Calculated properties

compound	symmetry	system	method	remark	result	measured
Mg1 Ni15 O32 Si8	C2/m, #12	-	r²SCAN+U	the magnetic order is undecided	net magnetic moment 0.04 μB/atom	-
Tb5 Tl1 Zn4	P4/mmm, #123	(1 0 5) surface	r2SCAN	-	work function 3.59 eV	-
Lu1 O4 Y1	Cm, #8	(0 1 0) surface	r2SCAN	a learned potential puts a cut that couldn't be used 0.50 J/m² lower	semilocal electron affinity 0.42 eV; semilocal ionisation energy 4.79 eV	-
Ce1 Ge1 Rh2 Si1	I4mm, #107	-	r2SCAN	-	volume 17.5 Å³/atom	-
Na2AgF4	P21/c	-	r2SCAN	-	theoretical band gap 1.34 eV	-
Cd4 S1 Se1 Te2	I-42m, #121	Li_i defect	a hydrogen-like model (on r²SCAN+rVV10's band mass)	a hydrogen-like estimate	defect's donor level, below the conduction-band bottom 0.01 eV; defect's deepest level, from the nearer band edge 0.01 eV	-
CsCl-type LaZn	Pm-3m, #221	-	r2SCAN	-	theoretical band gap 0.00 eV	band gap 0 eV (B2, a metal, no gap)
Ge3 Ti2 Zn1	Amm2, #38	-	r2SCAN	-	volume 15.7 Å³/atom	-
ordered Cd0.75Zn0.25Se	I-42m, #121	-	r²SCAN+rVV10	-	electrons' least distance to the next band, among the states near their edge 2.11 eV; electron mass in the lightest direction 0.11 mₑ; electron mass in the heaviest direction 0.11 mₑ; distance from the electrons' edge to the other spin's 0.00 eV; electrons' distance to the next band at their edge 2.20 eV; holes' least distance to the next band, among the states near their edge 0.00 eV	-
Mn3Fe3Ga2	P-4m2	-	r2SCAN	-	mean energy of a set of vacancies 1.28 eV	-
As1 Os1 Zr1	Pnma, #62	-	r2SCAN	-	bulk modulus 216 GPa	-
LiZnCl3	C2/m	-	r²SCAN+rVV10	-	formation energy -1.66 eV/atom	-
ordered Ta0.5Nb0.5C	R-3m, #166	-	r2SCAN	-	shear modulus 224 GPa; Young's modulus 546 GPa	-
Mg3 S2 Se1	Cc, #9	(0 1 0) surface	r2SCAN	on (010), next to Mg and S	barrier to splitting adsorbed H2 in r2SCAN 1.38 eV; barrier to splitting gaseous H2 in r2SCAN 1.237 eV; energy of H2's fragments side by side in r2SCAN 0.87 eV; transition-state energy for splitting H2 in r2SCAN 1.24 eV	-
ordered Ba0.75Ca0.25O	Amm2, #38	-	r2SCAN	-	density 5.34 g/cm³; energy above competing phases 103 meV/atom; cohesive energy 5.22 eV/atom	-
N6 Ta3 Y1	Pnma, #62	-	r2SCAN	-	density 9.74 g/cm³; energy above competing phases 30 meV/atom; cohesive energy 7.08 eV/atom	-
CoRh3Al10	P63/mmc	-	r2SCAN	-	net magnetic moment 0.00 μB/atom	-
zinc blende indium phosphide	-	-	HSE06+D3	-	volume 24.8 Å³/atom	volume 25.03 Å³/atom (diffraction)
wurtzite magnesium telluride	P6_3mc, #186	(10-10) surface	r²SCAN+rVV10	-	ionization energy 6.08 eV	-
MgSeO4 (magnesium selenate)	Cmcm, #63	(0 1 0) surface	r2SCAN	-	surface energy 0.72 J/m2	-
Bi16CrTi15O56	P-1	-	r2SCAN	the magnetic order is undecided	net magnetic moment 0.02 μB/atom	-
Ge5 Te6	R-3m, #166	(0001) surface	the study of adsorption in HSE06+D4 (starting from r²SCAN+rVV10's structures)	-	adsorption energy of CO by HSE06+D4 -0.07 eV	-
Al2 Be1 N4 Si1	I-42m, #121	(1 1 0) surface	r2SCAN	from the mean of two faces 1.2 eV apart	semilocal electron affinity 2.60 eV; semilocal ionisation energy 6.65 eV	-
Sc3S4	C2/m	-	r2SCAN	-	net magnetic moment 0.00 μB/atom	-
In1 Se2 Ta1	P-6m2, #187	wavelength: 633, thickness: 10	r²SCAN+rVV10, from the optical spectrum	-	plasma energy of the free electrons 3.55 eV	-
Ge1 Te3 Y1	P2_1/m, #11	(0 0 1) surface	r2SCAN	-	work function 5.54 eV	-
Al2 La1 Mg4	P4_2/mnm, #136	(2 0 1) surface	r2SCAN	-	work function 3.63 eV	-
Cd4 Mn1 Se4 Te1	I-4, #82	-	r²SCAN+rVV10	-	theoretical band gap 1.26 eV	-
Be2 S3 Zn1	Fdd2, #43	-	r2SCAN	-	volume 16.1 Å³/atom	-
Cd1 Co16 Ru47	Cm, #8	-	r2SCAN	-	volume 12.9 Å³/atom	-
Bi2 Se6 Te1	C2/m, #12	(2 0 1) surface	r²SCAN+D4	-	surface energy 0.20 J/m2	-
Ga2 Ge1 Te1	P-4m2, #115	-	HSE06	-	theoretical least direct gap 1.17 eV	-